Y4SbO4Cl (space group C2/m) / GGA-PBE / atomic volume: 19 Å³ per atom
CdFe2O4 (space group I41/amd) / GGA-PBEsol / heat of formation: -1.2 eV atom⁻¹ [experiment: CdFe2O4 (Fd-3m): formation enthalpy = -1065 kJ/mol (298 K)]
NaSb (space group P4/mmm) / GGA-PBEsol / atomic volume: 25 Å³ per atom [experiment: NaSb (P21/c): volume = 29.80 Å³/atom (diffraction)]
SnCd2Se3 (space group I4/mmm), -1.2% biaxial strain in the (100) plane / GGA-PBE / atomic volume: 25 Å³ per atom
CaNi2Ag (space group I41/amd) / GGA-PBE / atomic volume: 18 Å³ per atom
CoCu3 (space group Pmmm), +1% (001) biaxial strain / SevenNet-l3i5 (machine-learned potential) / atomic volume: 12 Å³ per atom
CaInNH2 (space group P-6m2) / TPSS / computed direct band gap: 0.640 eV
ordered Cd0.5Zn0.5SnO3 (space group R3) / HSE06@PBE / computed direct band gap: 2.716 eV
Pd8Pb3Si (space group P-6m2), at the lattice parameters of Pd8Ge3Si / r²SCAN / average distance from each atom to its closest neighbor: 2.517 angstrom / d_avg (Pb site to first-shell neighbours): 2.729 angstrom
ordered Cd0.875Zn0.125Se (space group P3m1) / Stillinger-Weber (force field) / lowest ω_opt(Γ) (< 0 if imaginary): 24.69 cm^-1
In3GaAs2Bi2 (space group R3m) / LDA / Voigt–Reuss–Hill shear modulus: 22.69 GPa / Hill Young's modulus E_H: 58.98 GPa / stiffness matrix element C11: 83.84 GPa / stiffness matrix element C12: 34.29 GPa / stiffness matrix element C13: 28.93 GPa / stiffness matrix element C33: 90.13 GPa
MoSeTe (space group P63mc) / PBEsol0 / computed direct band gap: 2.543 eV